Computed values

crystal	space group	experimental value	method	result
LiFe5O4F8	Cmmm	-	r2SCAN+U	largest local moment 3.98 μ_B; spontaneous magnetization 0.00 T; magnetic energy difference ΔE = E_other − E_FM (lowest-energy other order) -180 meV per magnetic atom
Th5Fe4OsC5H5	P42/m, No. 84	-	r2SCAN	shear modulus G 67 GPa; Young's modulus of elasticity 176 GPa
MoMn	Pm-3m, No. 221	-	r2SCAN	mass density 8.82 g cm⁻³; energy of cohesion 4.20 eV atom⁻¹; density of states at the Fermi level 1.087 per eV per atom
RuReO4	P-421m	-	r2SCAN	formation enthalpy -1.40 eV atom⁻¹
Th3Sb4	I-43d	-	r2SCAN+rVV10	magnetic moment per atom 0.00 μ_B/atom
Ti3Nb2Mn6Sn	P-3m1, No. 164	-	r2SCAN	formation enthalpy -0.07 eV atom⁻¹
cobalt(IV) oxide	Pnnm, No. 58	-	r2SCAN+U+rVV10	formation enthalpy -0.89 eV atom⁻¹
dicalcium hexaborate	P4bm, No. 100	-	r2SCAN	mass density 3.23 g cm⁻³; energy relative to competing phases 140 meV atom⁻¹; energy of cohesion 6.54 eV atom⁻¹
BeSiO3	R-3c, No. 167	-	r2SCAN	shear modulus G 206 GPa; Young's modulus of elasticity 502 GPa
Ta2WC3	P-3m1	-	r2SCAN	cell volume per atom 10.8 Å3/atom
RuO(NO3)2	P-421m, No. 113	-	r2SCAN+rVV10	mass density 3.26 g cm⁻³; energy relative to competing phases 0 meV atom⁻¹; energy of cohesion 4.14 eV atom⁻¹
Li2CaB6Te2	Aea2, No. 41	-	r2SCAN+rVV10	formation enthalpy -0.47 eV atom⁻¹
GeIrO4	P-421m, No. 113	-	r2SCAN	cell volume per atom 10.0 Å3/atom
cubic perovskite barium ruthenium trioxide	-	BaRuO3 (R-3m): volume 13.78 Å³/atom (diffraction)	r2SCAN	cell volume per atom 12.9 Å3/atom
arsenic monofluoride	P21, No. 4	-	r2SCAN+rVV10	mass density 4.27 g cm⁻³; energy relative to competing phases 11 meV atom⁻¹; energy of cohesion 3.49 eV atom⁻¹
CrIr2MoO10	Pc, No. 7	-	r2SCAN	formation enthalpy -1.38 eV atom⁻¹